Computed values

CdSnO3 [C2/m], +2.4% isotropic strain within the (100) plane by HSE06@PBE → calculated band gap 2.22 eV; vs expt.: unstrained CdSnO3 (perovskite): band gap = 3.0 eV
AsGa3N4 [P3m1], in the unit cell of InGa3N4 by GW (G0W0@PBE) → calculated band gap 0.51 eV
Mn3FePd3Ni [Imm2], uniaxial strain ∥ [100]: +3%, transverse dimensions constant by DFT-PBEsol (remark: not the ground state) → calculated band gap 0.00 eV
Ge3Si3N8 [Pm], +3% shear strain between [100] and [010] by PBE0@PBE → calculated band gap 5.52 eV
HgBa2CuO4 [P4/mmm] by DFT-PBEsol → calculated band gap 0.00 eV
ZrTiS6, sheet, +3% biaxial strain in its plane by DFT-HSE06 → calculated band gap 1.64 eV
LaYPt4Ga4 [P4mm] by DFT-PBEsol → calculated band gap 0.00 eV
LiAgTaNbO6 [C2] by HSE06@PBE → calculated band gap 4.31 eV
HfSSe [P3m1], -1% isotropic strain within the (0001) plane by PBE+D3(BJ) → calculated band gap 0.38 eV
K4SbVO6 [P3] by DFT (LDA) → calculated band gap 1.69 eV
Cd2ZnSSe2 [Cm], +2% (100) biaxial strain, out-of-plane dimension fixed by HSE06@PBE (remark: doubtful: the k-mesh, or the interpolation on it, may be too coarse) → calculated band gap 1.52 eV
SiC [Cm] by PBE+D4 → calculated band gap 0.00 eV; vs expt.: SiC (6H): band gap = 3.0 eV (indirect, approximate)
Ga3InP4 [Cm] by DFT-PBE → calculated band gap 0.92 eV
SnSe2, atomically thin sheet by DFT-HSE06 → calculated band gap 1.47 eV
Sr2PbTiO6 [P4mm], uniaxial strain ∥ [100]: +1%, transverse dimensions constant by DFT-PBEsol → calculated band gap 0.74 eV
La2Y2N3F3 [Pm] by HSE06@PBE → calculated band gap 3.00 eV
RuCo11 [Pmm2], -1% isotropic strain within the (001) plane by DFT-r2SCAN → calculated band gap 0.00 eV
PbZrBr6 [P312] by DFT-HSE06 → calculated band gap 3.57 eV
anatase HfO2 [I4_1/amd] by B3LYP → calculated band gap 6.42 eV; vs expt.: HfO2 (phase not stated): band gap = 6.0 eV (gate dielectric)
zinc-blende MgS by r2SCAN0 → calculated band gap 5.60 eV
Ba2ZrTiO6 [Fm-3m] by DFT-HSE06 → calculated band gap 3.80 eV; vs expt.: Ba2ZrTiO6 (alloy, Pm-3m): band gap = 3.3 eV (diffuse reflectance)
SbZn3 [Pm-3m] by DFT (LDA) → calculated band gap 0.00 eV
Y3Au3Sb4 [I-43d], -1.2% biaxial strain in the (001) plane by HSE06@PBE → calculated band gap 0.95 eV
InGaAl4As6 [P3m1] by PBE0@PBE → calculated band gap 2.09 eV